- 8H-SiC (P63mc), +1.5% uniaxial strain along [0001]: r2SCAN average transverse strain -0.110 %
- Pd3Cu2Ag (P-3m1): LDA atomic volume 13.5 Å^3/atom
- Zn4CuGaAs (P4/mmm): r2SCAN-L atomic volume 16.2 Å^3/atom
- BaLa2Se3 (P-3m1): optB86b-vdW atomic volume 30.1 Å^3/atom
- Cs2Pb2STe2 (C2/m): r2SCAN heat of formation -0.88 eV/atom
- MgPd5 (Cmmm), at 4.5 gigapascals: r2SCAN lowest q = 0 optical phonon frequency ν_opt (minus sign if imaginary) 122.7 cm⁻¹
- MgZn2Ge3As6 (C2): SevenNet-0 (machine-learned potential) lowest q = 0 optical phonon frequency ν_opt (minus sign if imaginary) 56.37 cm⁻¹
- Rb2SrCdAs2 (P-4m2): r2SCAN lowest q = 0 optical phonon frequency ν_opt (minus sign if imaginary) 55.88 cm⁻¹, average κL at 300 K 0.730 W/(m·K), lattice contribution to the thermal conductivity normal to the c axis at 300 K 0.792 W/(m·K), lattice contribution to the c-axis thermal conductivity at 300 K 0.605 W/(m·K), mean κ_lat of the monoisotopic crystal at T = 300 K 0.731 W/(m·K)
- Ba4Cu (Pm-3m): r2SCAN (remark: doubtful) electron-phonon coupling constant λ 0.193, electron mean free path at 300 K 7.727 nm
- FeRh3AlGa (I4/mmm): PBEsol magnetization M 0.68 μ_B/atom
- SrAgZnGa (R3m): HSE06 mean density of states in a window of roughly ±0.2 eV centred on EF 0.375 states/eV per atom, average vF 6.340 10⁵ m/s, Hill shear modulus 20.33 GPa, Young's modulus (Voigt–Reuss–Hill average) 52.49 GPa, C11 94.34 GPa, C12 30.00 GPa
- BiInS3 (R-3): r2SCAN heat of formation -0.57 eV/atom
- K2LiSb (R3m): PET-MAD-S 1.6 (machine-learned potential) Hill shear modulus 11.59 GPa, Young's modulus (Voigt–Reuss–Hill average) 27.04 GPa, C11 35.79 GPa, C12 9.31 GPa, C13 4.39 GPa, C33 20.28 GPa
- Ti2Rh3Au (P2/m): PBEsol calculated band gap Eg 0.00 eV
- CsRbPb2Br6 (Pmn21): PBEsol (remark: without LO-TO splitting) top zone-centre optical mode 148 cm⁻¹
- Hf2Sn (Cmmm): LDA atomic volume 20.4 Å^3/atom
- TiZrGe (I4/mmm): MACE-MPA-0 (machine-learned potential) Hill shear modulus 56.99 GPa, Young's modulus (Voigt–Reuss–Hill average) 147.1 GPa, C11 148.1 GPa, C12 89.53 GPa, C13 85.43 GPa, C33 269.5 GPa
- CdBiO2I (I4mm): PBEsol heat of formation -1.07 eV/atom
- Y3NiAl4 (Im-3m): PBEsol mean density of states in a window of roughly ±0.4 eV centred on EF 0.782 states/eV per atom, maximum phonon frequency at Γ (simulation cell) 312.5 cm⁻¹
- In3Al3NP5 (P3m1), at 4.5 gigapascals: HSE06 calculated minimum vertical band gap 0.369 eV
- HfO2 (P42/nmc), +3.6% shear strain between [001] and [110]: LDA (remark: without LO-TO splitting) top zone-centre optical mode 678 cm⁻¹ [experiment: unstrained HfO2 (P21/c): highest zone-centre phonon 773 cm⁻¹ (Raman scattering)]
- BaAlGaSe4 (Ama2): MVS hole eff. mass (directional harmonic avg.) 0.780 m₀
- ordered Al0.8Ga0.2As (Imm2): optB88-vdW (remark: doubtful) electron effective mass m* 0.33 m₀
- Cu3Au-type Pt3In: r2SCAN+rVV10 atomic volume 16.1 Å^3/atom [experiment: volume 15.86 Å³/atom (diffraction)]
- MgPdZn (Amm2): HISS mean density of states in a window of roughly ±0.2 eV centred on EF 0.204 states/eV per atom
- Sc3As2S (P-3m1): r2SCAN (remark: without LO-TO splitting) top zone-centre optical mode 295 cm⁻¹
- CuMnAs (P4/nmm): MS-B86bl (remark: not the ground state) mean density of states in a window of roughly ±0.2 eV centred on EF 0.494 states/eV per atom, spin polarisation near the Fermi level -19.02 %, largest on-site spin moment 3.476 μ_B [experiment: CuMnAs (tetragonal Cu2Sb type, P4/nmm): ordered moment 3.6 μB (film, for Mn, 300 K, neutron diffraction)]
- MoOBr2I2 (C2/m): rVV10 (remark: without LO-TO splitting) top zone-centre optical mode 436 cm⁻¹
- Y3IrAg2 (P-3m1): PBEsol mean density of states in a window of roughly ±0.2 eV centred on EF 0.672 states/eV per atom, Hill shear modulus 34.98 GPa, Young's modulus (Voigt–Reuss–Hill average) 93.62 GPa, C11 145.5 GPa, C12 81.36 GPa, C13 65.80 GPa
- NiO (R-3m): MS0 magnetization M 0.00 μ_B/atom
- Hf2NiGa3 (R-3m): r2SCAN mean density of states in a window of roughly ±0.4 eV centred on EF 0.661 states/eV per atom
- AlB3P2As2 (P3m1), +2% (0001) biaxial strain: WC calculated band gap Eg 0.00 eV